1. Ba4AgZn (P4/mmm): PBEsol volume per atom 40.3 A^3/atom
2. Y3SbAsSe (No. 5): LDA volume per atom 24.6 A^3/atom
3. CdCu2Sr (No. 166): MACE-MPA-0 (machine-learned potential) volume per atom 23.5 A^3/atom
4. PtFeMn (No. 44): PBEsol (remark: not the ground state) volume per atom 13.0 A^3/atom
5. Cs4ZnP2 (R-3m): SevenNet-l3i5+D3(BJ) (machine-learned potential) volume per atom 43.7 A^3/atom
6. Zn3Ca2S4Te (No. 160): PET-OMAD-S (machine-learned potential) volume per atom 24.6 A^3/atom
7. Be3Sn3Se4Te2 (No. 156): r2SCAN+SOC volume per atom 29.1 A^3/atom
8. Pt3RuCa2 (No. 166): HSE06 volume per atom 18.3 A^3/atom
9. B2Al3As5 (No. 119): PBEsol volume per atom 18.8 A^3/atom
10. Ta2YLaO8 (No. 3), +2.4% biaxial strain in the (001) plane: r2SCAN volume per atom 13.5 A^3/atom
11. Al4NAs3 (No. 38): mBEEF volume per atom 19.1 A^3/atom
12. ordered Ge0.5Si2.5C (No. 38): r2SCAN volume per atom 15.1 A^3/atom
13. ordered Sn0.2Si0.4Ge0.4 (No. 8), at 0.5 GPa: r2SCAN volume per atom 23.6 A^3/atom
14. aluminium tetraoxycarbide (No. 36): r2SCAN+D3(BJ)-ATM volume per atom 12.3 A^3/atom; vs observed: volume 12.46 Å³/atom (diffraction)
15. CoYSi (No. 129): PBEsol volume per atom 16.8 A^3/atom
16. HgZrF6 (R-3): r2SCAN (remark: doubtful: it relaxed to a cell whose proportions differ from the given one's by over 8%) volume per atom 16.5 A^3/atom